DFT results

B2 TiCu [Pm-3m]; r²SCAN; calculated density: 6.488 g/cm^3; average nearest-neighbor distance ⟨d$_{NN}$⟩: 2.646 Å; lattice parameter a: 3.055 Å; average nearest-neighbor distance at the 8-coordinate Cu site: 2.646 Å; vs lab value: TiCu (amorphous): density 6.25 g/cm³
Co2NiMgN [P4/mmm]; SCAN; D(E) averaged from about 0.2 eV below to about 0.2 eV above E$_{F}$: 0.306 states/eV per atom; spin polarization around the Fermi energy: -63.35 %; highest spin magnetic moment among all atomic sites: 1.498 Bohr magnetons
PtTe2 [P-3m1], +1% uniaxial strain along [11-20]; optB86b-vdW; average volume per atom: 25 Å^3/atom; vs lab value: unstrained PtTe2 (P-3m1): volume 24.43 Å³/atom (diffraction)
Rb2GeClBr3 [Immm]; r²SCAN; lowest ω$_{opt}$(Γ) (< 0 if imaginary): -126.5 cm^-1
ZrNi2Si2 [I4/mmm], -2.25% biaxial strain in the (110) plane; optB86b-vdW; average volume per atom: 13 Å^3/atom; vs lab value: unstrained ZrNi2Si2 (I4/mmm): volume 13.61 Å³/atom (diffraction)
Al-Pd compound AlPd$_{2}$ [I4/mmm]; r²SCAN; calculated density: 9.254 g/cm^3; average nearest-neighbor distance ⟨d$_{NN}$⟩: 2.562 Å; lattice parameter a: 2.944 Å; cell length c: 9.933 Å; average nearest-neighbor distance at the 14-coordinate Pd site: 2.855 Å; vs lab value: AlPd2 (Pnma): density 9.339 g/cm³ (X-ray)
NbTiC2 [P4/mmm], on the lattice of ZrTiC2; r²SCAN-L; calculated band-gap energy: 0.0 eV
Al$_{4}$PSb$_{3}$ [I$\bar{4}$2m]; r²SCAN; calculated density: 3.887 g/cm^3; average nearest-neighbor distance ⟨d$_{NN}$⟩: 2.506 Å; lattice parameter a: 6.000 Å; cell length c: 11.97 Å; average nearest-neighbor distance at the 4-coordinate P site: 2.412 Å
La-Ca-Au-Ag compound LaCaAuAg [F$\bar{4}$3m]; GGA-PBEsol; Debye temperature Θ$_{D}$ from the average sound velocity: 190.5 K
Mg$_{5}$SSe$_{4}$ [Immm]; OFR2 (remark: doubtful); m$_{e}$*: 0.31 mₑ
Cs2AgCl7 [I4/mmm], +0.8% uniaxial strain along [001]; r²SCAN; E$_{strained}$ − E$_{unstrained}$: 0.226 meV atom⁻¹; uniaxial normal stress (compression negative): 0.280 GPa
Au-In compound AuIn$_{2}$ [Fm$\bar{3}$m], ε = +1.5% along [110], all other strain components zero; CHGNet 0.3.0 (machine-learned potential); lowest ω$_{opt}$(Γ) (< 0 if imaginary): 51.66 cm^-1